Crystal  Space group  Case  Method  Remark  Result  measured
As2STe2  R-3m  -  DFT-HSE06  -  calculated energy gap 1.0 eV  -
Ge2TeSe6  P-31m, No. 162  -  r2SCAN+D3(BJ)  -  E_f -0.1 eV atom⁻¹  -
PdCaS2O  Cmcm, No. 63  cell parameters taken from SrPdS2O  vdW-DF3-opt2  -  DOS near E_F (about ±0.2 eV) 0.460 states/eV per atom  -
C4N5S3  P-1, No. 2  -1% biaxial strain parallel to (100)  HSE06+D3(BJ)  -  calculated energy gap 0.0 eV  -
Ca3LuNP2  Immm  -  DFT-r2SCAN  -  m_e* 0.26 m0  -
Tl2PtF6  P-3m1, No. 164  -  DFT-PBEsol  -  E_f -1.6 eV atom⁻¹  -
Al5InPSb5  P3m1, No. 156  -  PBEsol0  -  calculated minimum vertical band gap 1.107 eV  -
NiNa2O2  Immm, No. 71  -1% biaxial strain parallel to (100)  mBJ  -  calculated energy gap 2.7 eV  -
CuFeNiCo  Pmm2, No. 25  -1.5% biaxial strain parallel to (001)  CHGNet 0.3.0 (machine-learned potential)  -  strain energy 3.041 meV atom⁻¹; ⟨σ_∥⟩ (tension positive) -3.031 GPa  -
Cu3BeO4  P-43m, No. 215  -  N12  doubtful: the cell is unstable against strain in DFT  isotropic shear modulus μ (Hill approximation) 52.80 GPa; Hill Young's modulus E_H 143.5 GPa; C11 225.3 GPa; C12 142.2 GPa; C44 61.93 GPa; ν_H 0.359  -
CuBiBaTe3  Cmcm, No. 63  cell parameters taken from BaYCuTe3  DFT-PBEsol  -  optical transition energy (median) 2.793 eV  -
ordered Mg0.25Cd0.25Hg0.5Se  Amm2, No. 38  -  MACE-MPA-0 (machine-learned potential)  -  ΔE relative to the I-42m configuration 0.720 meV atom⁻¹  -
HgCd5S5Te  P3m1, No. 156  -  DFT-r2SCAN  -  compression modulus 56 GPa  -
CoHfYGe2  I-4m2, No. 119  -  DFT-PBEsol  -  calculated density 8.648 g/cm³; ⟨d_NN⟩ 2.630 angstrom; lattice parameter a 3.994 angstrom; lattice constant c 11.35 angstrom; ⟨d⟩ from the Hf site to its 4 NNs 2.560 angstrom  -
CoFeBa6C8  P-1, No. 2  -  DFT-HSE06  doubtful  volume 22 Å3/atom  -
HfWMn4  F-43m  +3% uniaxial strain along [111]  PBEsol+DMFT  -  maximum dynamically screened moment of a d shell in the paramagnetic state 0.803 μ_B; largest instantaneous d-electron local moment 2.167 μ_B; quasi-particle mass in units of the bare band mass 1.655  -
Sr2Ba2NaB3N6  Fmmm, No. 69  cell parameters taken from NaSr2Pb2B3N6  LMBJ  -  m_e* 0.81 m0  -
Ni4In3Sn3Sb2  R3m  -  DFT (LDA)  doubtful: it includes the strain energy of another functional's geometry  E_f -0.2 eV atom⁻¹  -
Ga3SiCP2N  Pm, No. 6  -  DFT-PBEsol  -  volume 15 Å3/atom  -
Na3CrO4  I-42m  -  DFT (LDA)  -  magnetic moment 0.1 μ_B/atom  -
Sn2Rh  Cmce, No. 64  +2% equibiaxial strain in (010), other strain components zero  DFT-HSE06  -  calculated energy gap 0.0 eV  unstrained Sn2Rh (C16, I4/mcm): band gap = 0 eV (a metal, no gap)
ordered InGaS2.5Se0.5  C2, No. 5  -  DFT-PBEsol  -  compression modulus 81 GPa  -
Cu5Ni3  P4mm, No. 99  -  DFT-PBEsol  -  volume 11 Å3/atom  -
Cr2Te3  R-3, No. 148  -  MS-B86bl  -  magnetic moment 1.2 μ_B/atom  Cr2Te3 (P-31c): net moment = 0.8 μB/atom (from magnetisation measurements)
ordered Zn0.4Cd0.6Se0.1S0.1Te0.8  P1, No. 1  -  MACE-MPA-0 (machine-learned potential)  -  volume 32 Å3/atom  -
C52H46O4  P-1, No. 2  pressure: 2 GPa  rVV10  -  distance from hydrogen to the furthest atom in its first coordination sphere 1.105 angstrom; relative volume change -9.437 %  -
ZrNiAuSi2  I-4m2  -  DFT-PBEsol  -  E_f -0.6 eV atom⁻¹  -
Hf2TaGe6  C222  -  MS0  -  DOS near E_F (about ±0.2 eV) 0.281 states/eV per atom  -
Sn2Cd3S3Te2  R3m, No. 160  -  DFT-r2SCAN  doubtful: it includes the strain energy of another functional's geometry  E_f -0.4 eV atom⁻¹  -
Au3Mo  I4/mmm, No. 139  -  SevenNet-0 (machine-learned potential)  -  E_f 0.3 eV atom⁻¹  -
Hf2Pb3S7  I4/mmm, No. 139  -  DFT-HSE06  -  calculated density 6.757 g/cm³; ⟨d_NN⟩ 2.604 angstrom; lattice parameter a 4.926 angstrom; lattice constant c 24.37 angstrom; average distance from the Pb site to its first coordination shell 3.356 angstrom  -
GaCoGe  P4/nmm, No. 129  +2.4% equibiaxial strain in (001), other strain components zero  rMS-RPBEl  -  DOS near E_F (about ±0.2 eV) 0.338 states/eV per atom; spin polarization P close to the Fermi level 14.06 %; maximum atom-resolved spin moment 0.680 μ_B  -